Computed values

Crystal, Symmetry, System, experiment, Functional, Remark, Highest zone-center phonon [cm⁻¹]
Nb₃CrMo₄, #123, with the lattice vectors of Nb₃TiMo₄, -, GGA-PBEsol, without LO-TO splitting, 292
manganese ditelluride, #164, -, "MnTe2 (Pa-3): highest zone-centre phonon 183 cm⁻¹ (single crystal, polarised Raman scattering)", r²SCAN+rVV10, without LO-TO splitting, 232
CsScMnCl6, P312, -, -, MACE-MPA-0 (machine-learned potential), without LO-TO splitting, 279
Ba₂AgAuO₄, #12, -, -, GGA-PBEsol, without LO-TO splitting, 558
LaAlTa2O8, Cmmm, -, -, MACE-MPA-0 (machine-learned potential), without LO-TO splitting, 773
lead diselenide, #205, -, -, MACE-MPA-0 (machine-learned potential), without LO-TO splitting, 222
BaSr₃H₄As₄, #44, -, -, r²SCAN, without LO-TO splitting, 2302
LiMg₂GaS₄, #121, -, -, r²SCAN+D4, without LO-TO splitting, 363
W₂GaC, #160, -, -, r²SCAN, without LO-TO splitting, 680
Zr₂CN, #166, -, -, GGA-PBEsol, without LO-TO splitting, 632
LaPdPt₄, #65, with the lattice vectors of LaPdNi₄, -, r²SCAN, without LO-TO splitting, 365
Sc2SiS, R-3m, -, -, GGA-PBEsol, without LO-TO splitting, 382
chalcopyrite copper aluminium disulphide, -, "biaxial ε∥ = +1.5%, (110) plane", "unstrained CuAlS2 (I-42d): highest zone-centre phonon 446 cm⁻¹ (single crystal, 300 K, Raman scattering)", HISS, without LO-TO splitting, 445
LaPd₂Sb, #166, -, -, GGA-PBEsol, without LO-TO splitting, 176
Nb2Ni, Fmmm, -, -, HSE06, without LO-TO splitting, 230
W₂Mo₂S₇Se, #156, "biaxial ε∥ = +1.5%, (0001) plane", -, PET-OMAD-S+D3(BJ) (machine-learned potential), without LO-TO splitting, 454
4H-germanium, -, "biaxial ε∥ = +2.4%, (112̄0) plane", "unstrained Ge (diamond type, Fd-3m): highest zone-centre phonon 301 cm⁻¹ (Raman scattering)", r²SCAN, without LO-TO splitting, 285
TiMoS₂Te₂, #156, -, -, vdW-DF-cx, without LO-TO splitting, 395
HfNb2Mn3, P4/mmm, -, -, r²SCAN, without LO-TO splitting, 304
LaScS₂, #166, -, -, GGA-PBEsol, without LO-TO splitting, 300
Hf₃TaRh₂, #123, -, -, GGA-PBEsol, without LO-TO splitting, 187
GeSi2, Imma, +0.5% uniaxial strain along [010], -, r²SCAN, without LO-TO splitting, 502
In₂BiSe, #166, -, -, r²SCAN, without LO-TO splitting, 115
Sn₃Si₅GeC₃, #8, "biaxial ε∥ = -1.5%, (001) plane", -, GGA-PBEsol, without LO-TO splitting, 716